* alpha-cristobalite SiO2 [P41212]: DFT-PBE volume per atom 15.4 Å³ per atom; vs expt.: volume = 14.40 Å³/atom (338 K, diffraction)
* MoTe$_{2}$, 2D sheet, biaxially strained in plane by +1%: DFT-r2SCAN E$_{vac}$ − E$_{VBM}$ 5.12 eV
* TeMoO$_{6}$ [P4/mmm], at 1.5 GPa: DFT-PBEsol relative volume change -0.785 %
* Mn4BAs2 [P-62m]: DFT-PBE largest local magnetic moment (spin contribution) 2.750 Bohr magnetons
* LiNbO$_{3}$ [C2/m]: HSE06@PBE calculated smallest direct gap 5.701 eV; vs expt.: LiNbO3 (R3c): smallest direct gap = 3.8 eV (single crystal, optical absorption)
* AuBiSeTe [P3m1], at 2 GPa: DFT-r2SCAN near-Fermi-level density of states (DOS, window half-width ≈ 0.2 eV) 0.201 states/eV per atom, average v$_{F}$ 3.310 10⁵ m/s
* V$_{2}$O$_{5}$, 2D sheet: DFT-r2SCAN E$_{vac}$ − E$_{CBM}$ 6.66 eV
* ilmenite-type NaNbO$_{3}$ [R$\bar{3}$]: DFT-PBE calculated band gap 4.14 eV; vs expt.: NaNbO3 (Pbcm): optical gap = 3.5 eV (at an unstated temperature, by electron energy-loss spectroscopy, on a polycrystal)
* FeSi$_{2}$ [P4/mmm], +1.5% uniaxial deformation along [100]: DFT-PBEsol near-Fermi-level density of states (DOS, window half-width ≈ 0.2 eV) 0.397 states/eV per atom, average v$_{F}$ 2.247 10⁵ m/s
* Li6NBr3 [Fm-3m], at 16 GPa: rSCAN volume per atom 13.2 Å³ per atom; vs expt.: Li6NBr3 (Fm-3m) at ambient pressure: volume = 17.59 Å³/atom (diffraction)
* NbTi$_{3}$O$_{8}$ [P6$_{3}$mc]: DFT-PBEsol calculated band gap 0.00 eV
* YScSi2O7 [C2/c], C2 order with 33% unlike pairs: DFT-PBEsol volume per atom 12.3 Å³ per atom
* ZnNi$_{3}$O$_{4}$ [R$\bar{3}$m], +2% (0001) biaxial strain, out-of-plane dimension fixed: vdW-DF largest local magnetic moment (spin contribution) 1.355 Bohr magnetons
* MnTe [P6$_{3}$/mmc], at 2 GPa: DFT-PBEsol volume per atom 20.0 Å³ per atom; vs expt.: MnTe (Fm-3m) at ambient pressure: volume = 26.73 Å³/atom (diffraction)
* CuInHf$_{2}$O$_{6}$ [P4/mmm]: DFT-PBE volume per atom 13.5 Å³ per atom
* In$_{6}$Cr$_{2}$PtO$_{8}$ [R$\bar{3}$m]: PBE+U net spin moment 0.35 μB per atom
* 8H-ZnS [P63mc]: DFT (LDA) calculated smallest direct gap 2.224 eV; vs expt.: band gap = 3.83 eV (8H)
* Ga2B2N3P [Pmm2], at 2 GPa: GW (G0W0@PBE) calculated smallest direct gap 2.859 eV
* Nb$_{2}$CN [R$\bar{3}$m]: DFT-PBEsol volume per atom 10.8 Å³ per atom
* Ga$_{7}$AlP$_{2}$As$_{6}$ [R3]: PET-OMAD-S (machine-learned potential) formation enthalpy -0.22 eV atom⁻¹
* AuSb$_{2}$ [Fm$\bar{3}$m]: DFT-PBEsol (remark: doubtful) near-Fermi-level density of states (DOS, window half-width ≈ 0.2 eV) 0.320 states/eV per atom
* Mg3SSeTe [Imm2]: DFT-PBE (remark: doubtful) orientationally averaged effective hole mass (harmonic average) 0.727 m_0
* MnCr$_{2}$CGe [I4/mcm]: DFT-PBE volume per atom 11.4 Å³ per atom
* InAlO$_{3}$ [R32]: DFT-PBEsol unit-cell parameter a 5.184 Å, lattice parameter c 13.59 Å, theoretical density 5.977 g/cm³, nearest-neighbor distance averaged over all atoms 1.972 Å, shortest center-to-vertex distance in the In coordination polyhedron 2.072 Å, distance from In to its farthest first-shell neighbor 2.278 Å
* B$_{4}$N$_{3}$P [Cm], [010]–[100] shear strain: +2.4%: DFT-r2SCAN orientationally averaged effective hole mass (harmonic average) 0.343 m_0, energy relative to the unstrained structure 3.153 meV per atom, shear stress component 5.723 GPa
* MgSiO3 [R3c]: MACE-MPA-0 (machine-learned potential) G$_{Hill}$ 133.8 GPa, polycrystalline Young's modulus (Hill) 332.8 GPa, elastic stiffness c11 447.0 GPa, elastic stiffness c12 151.6 GPa, elastic stiffness c13 99.83 GPa, elastic stiffness c33 367.5 GPa; vs expt.: MgSiO3 (orthorhombic perovskite (Pbnm), Pnma): shear modulus = 175 GPa (300 K, Brillouin light scattering); MgSiO3 (phase not stated): Young's modulus = 90 GPa (ceramic)
* NbSi$_{5}$C$_{6}$ [P3m1], +1.6% (0001) biaxial strain, out-of-plane dimension fixed: GFN1-xTB (tight binding) near-Fermi-level density of states (DOS, window half-width ≈ 0.4 eV) 0.303 states/eV per atom, energy relative to the unstrained structure 8.601 meV per atom, average in-plane normal stress (+ tensile, − compressive) 6.958 GPa
* rock-salt ScP [Fm-3m]: MACE-MPA-0 (machine-learned potential) volume per atom 18.7 Å³ per atom; vs expt.: volume = 18.74 Å³/atom (diffraction)
* Zn$_{3}$O$_{2}$S [Imm2], at 12 GPa: DFT-PBE calculated band gap 0.73 eV
* TaV2MoSe6 [R3], +2.25% biaxial strain in the (0001) plane: DFT-PBE (remark: doubtful) unit-cell parameter a 6.480 Å, lattice parameter c 17.17 Å, theoretical density 6.804 g/cm³, nearest-neighbor distance averaged over all atoms 2.560 Å, shortest center-to-vertex distance in the V coordination polyhedron 2.548 Å, distance from V to its farthest first-shell neighbor 2.839 Å
* Ga$_{4}$Sn$_{3}$Pb [I$\bar{4}$2m], at 0.5 GPa: DFT-PBEsol unit-cell parameter a 7.738 Å, lattice parameter c 6.143 Å, theoretical density 7.605 g/cm³, nearest-neighbor distance averaged over all atoms 2.820 Å, shortest center-to-vertex distance in the Sn coordination polyhedron 2.795 Å, distance from Sn to its farthest first-shell neighbor 3.071 Å
* Pb3HgMgTe5 [R3m]: DFT-PBE unit-cell parameter a 4.509 Å, lattice parameter c 55.20 Å, theoretical density 7.609 g/cm³, nearest-neighbor distance averaged over all atoms 3.143 Å, shortest center-to-vertex distance in the Pb coordination polyhedron 3.236 Å, distance from Pb to its farthest first-shell neighbor 3.303 Å